Calculated properties

[HSE06] NaLiZrF6 (P312): calculated E_g = 9.35 eV
[PET-OMAD-S (machine-learned potential)] Ba2SnS3 (P-3m1): bulk modulus K = 50 GPa
[r²SCAN+rVV10] ZrS2 (P63mc): crystal density = 3.718 g/cm^3, mean NN distance = 2.565 Å, unit cell dimension a = 3.677 Å, lattice parameter c = 11.85 Å, ⟨d⟩ from the Zr site to its 6 NNs = 2.566 Å; vs experiment: ZrS2 (P-3m1): density = 3.82 g/cm³ (pycnometry)
[RPA@r²SCAN] SiGe (P-6m2): relative energy vs. the sphalerite-type polymorph = 16.07 meV atom⁻¹
[HSE06] Ca2BeN2 (I4/mmm): calculated E_g = 2.02 eV
[r2SCAN] V3Mo5 (P4/mmm), -1.5% biaxial strain in the (001) plane, other dimensions held: lowest zone-centre optic mode frequency (negative when imaginary) = 72.32 cm-1
[rVV10] Sb2SeS3 (Cm): bulk modulus K = 27 GPa
[LDA] RbLi2F3 (I4/mmm): lowest zone-centre optic mode frequency (negative when imaginary) = 121.7 cm-1
[LDA] D022 TaAl3: mean atomic volume = 15.2 Å3/atom; vs experiment: volume = 15.75 Å³/atom (293 K, diffraction)
[LDA] Ti2ZnSn (P4/mmm): lowest zone-centre optic mode frequency (negative when imaginary) = 147.9 cm-1
[SevenNet-0+D3(BJ) (machine-learned potential)] ZnTe (P6422), +2.4% biaxial strain in the (11-20) plane, other dimensions held (remark: without LO-TO splitting): highest phonon wavenumber at q = 0 (without LO–TO splitting) = 157 cm-1; vs experiment: unstrained ZnTe (F-43m): highest zone-centre phonon = 176.8 cm⁻¹ (inelastic neutron scattering at room temperature)
[PBEsol+SOC] In2GaAlP4 (P3m1), at 6 GPa (remark: without LO-TO splitting): highest phonon wavenumber at q = 0 (without LO–TO splitting) = 469 cm-1
[PET-OMat-S (machine-learned potential)] Cu7Ga (Fm-3m): bulk modulus K = 134 GPa
[MS-B86bl] BaCd2 (P6/mmm) (remark: doubtful: it relaxed to a cell whose proportions differ from the given one's by over 8%): ΔH_f = -0.34 eV/atom
[r2SCAN] Sb6O8S (R-3): Debye temperature from elastic constants = 227.3 K
[SG4] In2GeTe (I-42d), +0.8% biaxial strain in the (001) plane: mean atomic volume = 32.3 Å3/atom